DFT results

Q: What does PW91 give for ordered AgIn0.5Ga0.5Te2 [Ama2]?
A: The average DOS within approximately ±0.4 eV of the Fermi level is 0.204 states/eV per atom.

Q: What does r²SCAN give for MnFeGaAs [P21] (+1.5% isotropic strain within the (010) plane)?
A: The magnetic moment per atom is 1.06 μ_B/atom.

Q: What does DFT-LDA give for fluorite ZrO2 (at 9 GPa)?
A: The mean atomic volume is 10.3 Å3/atom.
When ZrO2 (Fm-3m) at ambient pressure is measured, the volume is 11.34 Å³/atom (diffraction).

Task: estimate the GGA-PBEsol result for Ta3VC4 [P21/m] (+2% (001) biaxial strain, out-of-plane dimension fixed).
Answer: mean nearest-neighbor separation 2.182 Å, min. C–1NN distance 2.106 Å and first-shell C bond distance (max.) 2.277 Å

Q: What does PET-OMAD-S (machine-learned potential) give for ordered W0.4Mo0.6 [R-3m]?
A: The mean atomic volume is 15.9 Å3/atom.

Task: estimate the GGA-PBE result for Cd2SSe [P4/mmm].
Answer: ΔE_f -0.47 eV/atom

Task: estimate the LAK result for LaLuAl2O6 [R3].
Answer: CBM effective mass 4.65 m_e

Q: What does r²SCAN give for KScAg4O4 [I-4m2] (at 20 GPa)?
A: The CBM effective mass is 0.36 m_e.

Q: What does GGA-PBEsol give for CoPdGe2Si2 [R-3m]?
A: The ΔE_f is -0.34 eV/atom.

Task: estimate the PET-OMat-S (machine-learned potential) result for PtIrSi [F-43m].
Answer: Voigt–Reuss–Hill shear modulus 84.64 GPa, Young's modulus (Voigt–Reuss–Hill average) 225.5 GPa, C11 453.8 GPa, C12 109.1 GPa, C44 50.28 GPa and Poisson's ratio from the Hill-averaged bulk and shear moduli 0.332

Q: What does GGA-PBEsol give for MgIr2Al [Fm-3m]?
A: The a is 6.051 Å, the calculated density is 13.06 g/cc and the mean nearest-neighbor separation is 2.620 Å.

Task: estimate the DFT-LDA result for Ti2MoN3 [P-3m1] (remark: doubtful: it includes the strain energy of another functional's geometry).
Answer: ΔE_f -1.65 eV/atom

Q: What does HSE06@PBE give for InGaAlN3 [P3m1] (-1.5% isotropic strain within the (0001) plane)?
A: The computed E_g^dir is 1.786 eV.

Task: estimate the EAM (force field) result for fluorite-type Al2Cu [Fm-3m] (at 20 GPa).
Answer: mean atomic volume 14.2 Å3/atom
In experiments on Al2Cu (I4/mcm) at ambient pressure, the volume is 14.96 Å³/atom (diffraction).

Q: What does PET-OMAD-S (machine-learned potential) give for GaN [P63/mmc] (input structure in space group P63/mmc)?
A: The mean atomic volume is 11.2 Å3/atom.
As measured, GaN (P63mc) has a volume of 11.52 Å³/atom (diffraction).

Q: What does MACE-MPA-0 (machine-learned potential) give for MoTiN2 [P4/mmm]?
A: The ΔE_f is -0.98 eV/atom.

Task: estimate the DFT-LDA result for ordered Ge0.7Si0.3 [R3m] (at 1 GPa).
Answer: m_h* (harmonic average over directions) 0.122 m_e

Q: What does GGA-PBE give for MgNiO2 [Fd-3m]?
A: The ΔE_f is -1.61 eV/atom.

Q: What does GGA-PBE give for Sn3Ge4Si3 [Cm] (+0.8% biaxial strain in the (100) plane)?
A: The mean atomic volume is 26.5 Å3/atom.

Q: What does GGA-PBEsol give for NbZrGe2Si8 [Amm2]?
A: The average DOS within approximately ±0.4 eV of the Fermi level is 0.322 states/eV per atom.

Task: estimate the CHGNet 0.3.0 (machine-learned potential) result for wurtzite InP [P63mc].
Answer: mean atomic volume 26.4 Å3/atom
When InP (F-43m) is measured, the volume is 25.27 Å³/atom (diffraction).

Task: estimate the GGA-PBE result for HgZnS2 [P63mc].
Answer: a 4.028 Å, c lattice constant 13.33 Å, calculated density 5.854 g/cc and mean nearest-neighbor separation 2.417 Å

Q: What does GGA-PBE give for a 2D form of CuO?
A: The mean nearest-neighbor separation is 1.951 Å, the out-of-plane distance between the outermost atoms is 0.504 Å, the a is 3.869 Å and the average nearest-neighbor distance at the 4-coordinate Cu site is 1.951 Å.

Task: estimate the GGA-PBEsol result for tetragonal SrSnO3 [I4/mcm] (remark: without LO-TO splitting).
Answer: highest Γ-point phonon frequency 740 cm-1

Task: estimate the GGA-PBE result for SnSi6C7 [R3m].
Answer: computed band-gap energy 0.71 eV

Q: What does DFT-LDA give for ordered Rb0.5Na1.5O [P-3m1] (in the RbAg3O2 lattice)?
A: The computed E_g^dir is 0.258 eV.

Q: What does GGA-PBE give for beta-Si3N4 (+1.2% strain applied along the [1-100] axis)?
A: The average strain perpendicular to the loading direction is -0.325 %.

Q: What does MACE-MPA-0 (machine-learned potential) give for TiNbWC3 [P3m1]?
A: The ΔE_f is -0.48 eV/atom.

Task: estimate the PBE+D3(BJ) result for AlB5N5P [Cm] (+0.75% shear deformation between [100] and [010]).
Answer: mean nearest-neighbor separation 1.519 Å, min. N–1NN distance 1.431 Å and first-shell N bond distance (max.) 1.475 Å

Q: What does GGA-PBEsol give for a sheet of GaSbSeTe2 (remark: doubtful)?
A: The electron affinity χ is 4.60 eV.

Q: What does GGA-PBE give for GeSi2O6 [C2] (+1% biaxial strain in the (010) plane)?
A: The strain energy per atom is 0.692 meV/atom and the half-trace of the in-plane stress tensor (compression negative) is 1.017 GPa.

Q: What does HSE06@PBE give for BiSbAs2O10 [P-1] (-1% isotropic strain within the (100) plane)?
A: The computed E_g^dir is 2.535 eV.